Computed values

Sn3PbO8 in Pm, +2% biaxial strain in the (001) plane, other dimensions held; CAM-B3LYP; calculated bandgap 4.33 eV
Zr5Au4Co in P4/mmm; DFT-PBEsol; formation energy per atom -0.49 eV per atom
Cu₄PdAg₃Hf₄ in Amm2; DFT-HSE06; average DOS within approximately ±0.4 eV of the Fermi level 0.330 states/eV per atom
C₁₄H₈Fe₂N₆O₄S₄ in P-1, under an applied pressure of 8 GPa; SCAN; net magnetic moment μ 0.05 μ_B/atom
Sb₃NbO₇ in C222₁; DFT-r2SCAN; mh* (harmonic average over directions) 0.919 m_e
C₅H₁₀F₆N₂O₄Se₂ in P2₁/c, in the C₅H₁₀F₆N₂O₄S₂ lattice; DFT (LDA); calculated bandgap 4.28 eV
TiBiF₆ in R-3; DFT-PBEsol; calculated bandgap 0.00 eV
Ga₂Al₅As₄Bi₃ in R3m; DFT-PBEsol; formation energy per atom -0.13 eV per atom
C₃₀H₃₆Br₂N₂S₄ in P-1; HSE06+D3; mean atomic volume 10.8 A^3/atom
Sn2BiTeSe3 in C2; DFT-PBEsol; mean atomic volume 29.4 A^3/atom
Mn₂YGeSi in I4mm; rMS-RPBEl; calculated bandgap 0.00 eV
Pt in Fm-3m; DFT-r2SCAN; elastic stiffness constant C44 71.77 GPa; Hill-averaged Poisson ratio 0.398; longitudinal sound velocity vl (polycrystalline) 4.038 km/s; S-wave velocity of the polycrystalline material 1.663 km/s; Debye temperature (elastic) 225.1 K [observed: C44 = 76.5 GPa (fcc), Poisson's ratio = 0.38 (fcc, commercial purity), longitudinal speed of sound = 4152 m/s, or 4.152 km/s (polycrystal), transverse speed of sound = 1.67 km/s (298 K), Debye temperature = 229 K (calorimetric, low-temperature limit)]